| formula | space group | system | theory | remark | result | lab value |
|---|---|---|---|---|---|---|
| B1 NaH | - | - | r2SCAN meta-GGA | - | static dielectric constant ε0 9 | - |
| Pb3SnO4 | I4mm | atomically thin sheet, 2 layers | HSE06@PBE | - | calculated band-gap energy 2.3 eV | - |
| theta-Al2O3 | C2/m | (110) surface, 11.4 Å film | GGA-PBE | - | VBM depth below vacuum 6.4 eV | - |
| NbHfC2 | P4/mmm | Hf-site Y, 1 in 8 | GGA-PBE | - | DOS within ~0.4 eV of EF 0.273 states/eV per atom | - |
| Mo | - | substitutional Fe, 12.5% Fe | r2SCAN meta-GGA | - | DOS within ~0.4 eV of EF 0.659 states/eV per atom; spin polarization near the Fermi level 8.45 %; total spin moment per cell 2.355 μB; largest on-site spin moment 2.739 μB | - |
| Pb6S3SeTe2 | C2/m | (100) surface plane, 19.8 Å film | HSE06 hybrid DFT | - | EA 3.9 eV | - |
| Hg2Zn3S5 | R3m | (11-20) surface, 3.9 Å film | GGA-PBEsol | - | average nearest-neighbour interatomic distance 2.297 Å; slab thickness d between the centres of the outermost atoms 2.692 Å; shortest nearest-neighbor distance 2.234 Å | - |
| TiNbSr2O6 | P4/mmm | - | SevenNet-l3i5 (machine-learned potential) | - | ΔHf -3.0 eV per atom | - |
| Sn3Ge3SeS2Te3 | Cm | (010) surface plane, 6.2 Å film | GGA-PBEsol | - | EA 4.1 eV | - |
| Ca4Cd4As3PCl4 | P-6m2 | - | PBE+D4 | - | average volume per atom 28 A^3/atom | - |
| 2H-AlP | - | (10-10) surface plane, 6.7 Å film | HSE06@PBE | - | calculated minimum direct band gap 2.937 eV | bulk AlP (F-43m): smallest direct gap 3.62 eV |
| Ti8CN3 | Cmmm | - | DFT-LDA | - | DOS within ~0.4 eV of EF 0.539 states/eV per atom | - |
| NaCl-type LaTe | - | (110) surface plane, 9.0 Å film | DFT-LDA | doubtful | DOS within ~0.2 eV of EF 0.759 states/eV per atom | - |
| Zr3SiO8 | Cmmm | neutral O vacancy (next to 3 Zr), 24-atom cell, from the pure elements | WC | doubtful: it includes the strain energy of another functional's geometry | energy of formation 6.5 eV | - |
| WS2 | P6_3/mmc | atomically thin sheet, 4 layers | PET-OMat-S+D3(BJ) (machine-learned potential) | - | energy of cleavage 0.5 J m-2 | - |
| NbTaLu2O8 | P2 | O-site N (site 1 of 4), 1 in 16 | r2SCAN+rVV10 | - | total spin moment per cell 1 μB; largest on-site spin moment 0.534 μB | - |
| Sc2AsPO8 | I-4m2 | - | GGA-PBE | - | E_mix (ref. ScPO4 and ScAsO4, both I41/amd) 5.258 meV/atom | - |
| 4H-BaRuO3 | P63/mmc | In substituting for Ru, 1 in 8 | GGA-PBEsol | - | DOS within ~0.4 eV of EF 0.580 states/eV per atom | - |
| Co2GeSi | P2_1 | (001) surface plane, 4.5 Å film | GGA-PBE | - | calculated band-gap energy 0.0 eV | - |
| matlockite-type BaFCl | - | (100) surface plane, 4.4 Å film | vdW-DF-cx | - | VBM depth below vacuum 7.3 eV | - |
| In3Ag5 | P-3m1 | - | PET-OMat-S (machine-learned potential) | - | average volume per atom 21 A^3/atom | - |
| GaBP2 | P-4m2 | - | GGA-PBE | doubtful: it includes the strain energy of another functional's geometry | E_mix (ref. BP and GaP, both F-43m) 233.3 meV/atom | - |
| ZrSiS | P4/nmm | S-site Cl, 1 in 8 | GGA-PBE | - | a 3.556 Å; c-axis length 8.177 Å; average distance from the impurity site to the 5 nearest atoms 2.772 Å; relative change in mean atomic volume 0.508 % | - |
| Zr3HfO8 | Amm2 | - | HSE06 hybrid DFT | - | calculated largest gap near EF 5.828 eV; calculated HOMO-LUMO energy gap ΔEHL 5.828 eV | - |
| CuCr3C | Pm-3m | - | GGA-PBEsol | - | calculated band-gap energy 0.0 eV | - |
| MnP-type NiSi | - | (001) surface plane, 14.0 Å film | r2SCAN meta-GGA | - | calculated band-gap energy 0.0 eV | bulk NiSi (Pnma): band gap 0 eV (a metal, no gap) |
| MnS2 | Pa-3 | - | HSE06 hybrid DFT | - | magnetic moment per atom 0.3 μ_B/atom | - |
| HfZrS4 | P21/c | - | GGA-PBEsol | - | average volume per atom 22 A^3/atom | - |
| K4Br3Cl | Im-3m | Br-site S, 1 in 12 | r2SCAN meta-GGA | doubtful: it includes the strain energy of another functional's geometry | energy of substitution 3.2 eV | - |
| 3R-MoSSe | R3m | sheet, 3 layers | PBE+D3(BJ) | doubtful | EA 3.6 eV | - |
| ZnMgO2 | R-3m | neutral Mg-on-Zn antisite, 28-atom cell | GGA-PBEsol | - | calculated largest gap near EF 2.698 eV; calculated HOMO-LUMO energy gap ΔEHL 2.698 eV | ZnMgO2 (alloy, P63mc): band gap 4.5 eV (film) |
| AuBi2 | - | (111) film, about 8 Å thick, with Sn for the outermost Bi | RPBE | doubtful | electron work function 3.7 eV | - |